Crystal & Space group & System & Theory & Remark & Result & lab value \\
\hline
BAl3N4 & Cm & - & r2SCAN meta-GGA & - & calculated minimum vertical band gap 4.131 eV & - \\
Cd$_{2}$STe & P-4m2 & under biaxial strain of +1.5% in the (110) plane & DFT (PBE) & - & atomic volume 31.2 Å^3/atom & - \\
MnFeCo$_{3}$Pd$_{3}$ & P4mm & - & DFT (PBEsol) & - & atomic volume 12.5 Å^3/atom & - \\
In2BAlN4 & I-4 & +2% biaxial strain in the (001) plane, other dimensions held & HSE06 hybrid DFT & - & calculated VBM–CBM gap 2.28 eV & - \\
Al$_{4}$P$_{3}$As & Pm & - & PET-OMat-S (machine-learned potential) & - & formation energy per atom -0.59 eV per atom & - \\
Cu$_{2}$GaAlO$_{4}$ & P-3m1 & - & DFT (PBEsol) & - & conduction-band effective mass 0.55 m0 & - \\
NbW$_{3}$O$_{8}$ & Cmmm & uniaxially strained by +3% along [001] & DFT (PBEsol) & doubtful: the cells may differ in a second way, such as a distortion that only some of them made, so their differences needn't come from the stated change & atomic volume 11.4 Å^3/atom & - \\
sinoite (Si$_{2}$N$_{2}$O) & - & under biaxial strain of +1% in the (100) plane & DFT (PBEsol) & - & lowest zone-center optical phonon frequency (negative if imaginary) 163.1 cm^-1; average electronic part of the relative permittivity 3.385; n$_{∞}$ (orientational average) 1.840 & unstrained Si2N2O (Cmc21): refractive index = 1.74 (at 589 nm, least principal value) \\